DFT results

ZrGeTe4 [Cmc21], (110) surface, 7.7 Å film / HSE06@PBE / computed smallest direct gap 1.226 eV
TiO2 [P3121] / hybrid DFT (HSE06) / computed smallest direct gap 5.157 eV [lab value: TiO2 (anatase, I41/amd): smallest direct gap 3.98 eV (experiment quoted from earlier work)]
Al₂Ge₂O₇ (001) surface [C2/c, monoclinic], 9.1 Å thick film / DFT (PBEsol) / computed smallest direct gap 3.466 eV
ordered Hf₀.₅Zr₀.₅O₂ (010) surface [P2₁/m, monoclinic], 5.4 Å thick film / DFT (PBE) / computed smallest direct gap 3.044 eV
GeTiO₃ [R3̄, rhombohedral] / hybrid DFT (HSE06) / computed smallest direct gap 2.341 eV
SiO2 [I-4] / PBE0@PBE / computed smallest direct gap 8.204 eV [lab value: SiO2 (P42/mnm): optical gap 8.75 eV (single crystal, 290 K, optical absorption threshold)]
rock-salt YN [Fm-3m], (001) surface, 9.8 Å film / HSE06@PBE / computed smallest direct gap 1.400 eV [lab value: bulk YN (Fm-3m): smallest direct gap 1.45 eV (powder, optical absorption edge)]
NaBiO₂ (001) surface [P2₁/m, monoclinic], 19.4 Å thick film / DFT (PBE) (remark: doubtful: the cells may differ in a second way, such as a distortion that only some of them made, so their differences needn't come from the stated change) / computed smallest direct gap 1.900 eV
rock-salt ZnO / DFT (LDA) / computed smallest direct gap 1.953 eV [lab value: ZnO (P63mc): band gap 3.2 eV (300 K)]
ordered Si₀.₅Ge₀.₅ (100) surface [C2/m, monoclinic], H-terminated 12.8 Å slab / PBE0@PBE / computed smallest direct gap 2.181 eV
MoSeTe [Pnma, orthorhombic] / r2SCAN+D3(BJ)-ATM / computed smallest direct gap 1.174 eV
Ge₂N₂O (010) surface [Cmc2₁, orthorhombic], 5.8 Å thick film / DFT (LDA) / computed smallest direct gap 1.693 eV
WZ AlAs (101̄0) surface, 17.4 Å thick film / HSE03 / computed smallest direct gap 2.184 eV [lab value: bulk AlAs (zincblende, F-43m): smallest direct gap 3.03 eV (300 K, excitonic gap, high impurity content, photoluminescence)]
TlGaSeTe [P3m1, trigonal], two-dimensional structure, 2-layer slab / r2SCAN+rVV10 / computed smallest direct gap 1.059 eV
Zn₂PI [P3m1, trigonal] / PBE0@PBE / computed smallest direct gap 2.473 eV
Ca₃BN₃ [P4/mmm, tetragonal] / PBE0@PBE / computed smallest direct gap 2.262 eV
ordered Ge₀.₅Si₀.₅O₂ (110) surface [I4₁md, tetragonal], 8.6 Å thick film / HSE06@PBE / computed smallest direct gap 4.788 eV
antifluorite Rb₂Se (111) surface, 18.4 Å thick film / HSE06@PBE / computed smallest direct gap 2.781 eV
NaSi₂N₃ (110) surface [Cmc2₁, orthorhombic], 9.5 Å thick film / HSE06@PBE / computed smallest direct gap 4.502 eV
SiS2, (110) film, about 10 Å thick, with Te for the outermost S / DFT (PBE) / computed smallest direct gap 1.686 eV
CuTaS3 [Pnma], (001) surface, 17.5 Å film / hybrid DFT (HSE06) / computed smallest direct gap 1.213 eV [lab value: CuTaS3 (Pnma): optical gap 1.0 eV (roughly, at an unstated temperature, by diffuse reflectance, on a powder)]
chalcopyrite CuGaSe₂ (110) surface, 9.8 Å thick film / DFT (r2SCAN) / computed smallest direct gap 1.384 eV [lab value: bulk CuGaSe2 (I-42d): band gap 1.69 eV (single crystal, listed with 7.7 K photoluminescence data)]
NaSb (001) surface [P2₁/c, monoclinic], 11.2 Å thick film / HSE06@PBE / computed smallest direct gap 1.365 eV [lab value: bulk NaSb (monoclinic, P21/c): band gap 0.8 eV (approximate)]
thortveitite-type Mg₂As₂O₇ / PBE+D3 / computed smallest direct gap 3.092 eV
InGa₂P₂As, slab cut parallel to the (100) plane, ~8 Å thick, indexed on the ordered crystal's axes / HSE06@PBE / computed smallest direct gap 2.021 eV
β-Ge₃N₄ (0001) surface [P6₃/m, hexagonal], 6.2 Å thick film / HSE06@PBE / computed smallest direct gap 2.405 eV
CaBiS₂F [P4/nmm, tetragonal] / r2SCAN+D3(BJ) (remark: doubtful: the k-points may have missed a band edge, or a crossing of bands) / computed smallest direct gap 0.964 eV
HfPtS₂Se₂ (110) surface [Imm2, orthorhombic], 10.6 Å thick film / HSE06+D3(BJ)-ATM / computed smallest direct gap 0.985 eV
ordered In₀.₅Al₀.₂₅Ga₀.₂₅P (010) surface [Cm, monoclinic], 10.1 Å thick film / PBE0@PBE / computed smallest direct gap 2.805 eV
ordered Cs₀.₇₅Rb₀.₂₅Br₀.₅I₀.₅ [R3̄m, rhombohedral] / PBEsol0 / computed smallest direct gap 5.516 eV
InAlO₃ [C2/m, monoclinic] / HSE06@PBE / computed smallest direct gap 4.130 eV
ScGaS3 [P3m1] / hybrid DFT (HSE06) / computed smallest direct gap 2.330 eV